Computed values

r²SCAN run on barium zirconium titanium oxide (Ba2ZrTiO6) (Fm-3m), external pressure of 10 GPa (remark: doubtful) finished: hole mass (harmonic mean over directions) = 1.202 m_e
r2SCAN+D3(BJ) run on Mo4SSe7 (Pm), ε_biax = +3% in the (001) plane, all other strains zero finished: hole mass (harmonic mean over directions) = 0.784 m_e, energy relative to the unstrained cell = 24.46 meV/atom, mean in-plane stress, positive in tension = 6.332 GPa
PBE+D3(BJ) run on Ti2Sn2S7Se (P3m1), +1.6% [1-100] uniaxial strain, lateral dimensions fixed finished: calculated band gap = 0.00 eV
GGA-PBEsol run on rock-salt HfN (Fm-3m) finished: elastic constant C44 = 126.3 GPa, Poisson's ratio (Hill average) = 0.254, longitudinal speed of sound in a polycrystal = 6.090 km/s, transverse speed of sound in a polycrystal = 3.496 km/s, elastic Debye temperature = 514.9 K; vs expt.: C44 150 GPa (rock salt), Poisson's ratio 0.28 (sound velocity), Debye temperature 291 K (NaCl type, 298 K, diffraction, X-ray Debye-Waller factors)
GGA-PBE run on Fe-Co compound FeCo (Pm-3m) (remark: without LO-TO splitting) finished: top optical phonon = 263 cm-1
PET-MAD-S 1.6 (machine-learned potential) run on Zr2Mo2C3Si (P63mc) finished: shear modulus (Hill average) = 113.8 GPa, Young's modulus (Hill average) = 286.6 GPa, elastic constant C11 = 337.2 GPa, elastic constant C12 = 148.9 GPa, elastic constant C13 = 137.2 GPa, elastic constant C33 = 275.5 GPa
rev-vdW-DF2 run on HfSiC2 (Pmm2) (remark: doubtful) finished: mean Fermi velocity = 5.849 10⁵ m/s
r²SCAN run on EuMn2Sb2 (P3m1), at 6 GPa finished: net moment = 1.40 μB/atom
r²SCAN run on zirconium niobium oxide (ZrNbO4) (P21212) finished: density = 5.610 g/cm³, mean distance to the nearest neighbour = 2.004 Å, lattice constant a = 4.847 Å, lattice constant b = 5.284 Å, lattice constant c = 5.735 Å, mean distance from the Nb site to its 6 nearest neighbours = 2.055 Å
HSE06@PBE run on CaMg2PBi (P3m1) finished: calculated band gap = 1.26 eV
rSCAN run on indium gallium sulfide (InGaS2) (Pmn21) (remark: doubtful: it includes the strain energy of another functional's geometry) finished: energy of formation = -0.70 eV/atom
PET-OMAD-S (machine-learned potential) run on ScSnSe2I (I-4m2) finished: shear modulus (Hill average) = 9.58 GPa, Young's modulus (Hill average) = 26.62 GPa, elastic constant C11 = 45.45 GPa, elastic constant C12 = 40.78 GPa, elastic constant C13 = 28.85 GPa, elastic constant C33 = 76.64 GPa